* SnV2S5Te [P3m1], in the unit cell of SnMo2S5Te: rMS-RPBEl net magnetic moment 0.22 μB/atom
* BaSrCaFeS6 [P4_2/mmc]: HISS net magnetic moment 0.35 μB/atom
* WCo7 [Fm-3m]: HSE12s net magnetic moment 2.02 μB/atom
* Fr2Ni2Br3Cl3 [R-3m], in the unit cell of Fr2Pd2Br3Cl3: DFT-HSE06 net magnetic moment 0.40 μB/atom
* Co4CuIn3 [P3m1]: BLYP net magnetic moment 0.69 μB/atom
* Fe2PtAl3 [P4/mmm], [100] axis strained uniaxially by -1%: DFT-r2SCAN net magnetic moment 0.09 μB/atom
* Ba4TiRu3O12 [R-3m], under 2.5 GPa: MS1 net magnetic moment 0.20 μB/atom
* Fe3Sn [P63/mmc], spins parallel: PBEsol+SOC net magnetic moment 1.64 μB/atom; vs observed: Fe3Sn (P63/mmc): net moment 1.7 μB/atom (at 2 K, by SQUID magnetometry, on a single crystal)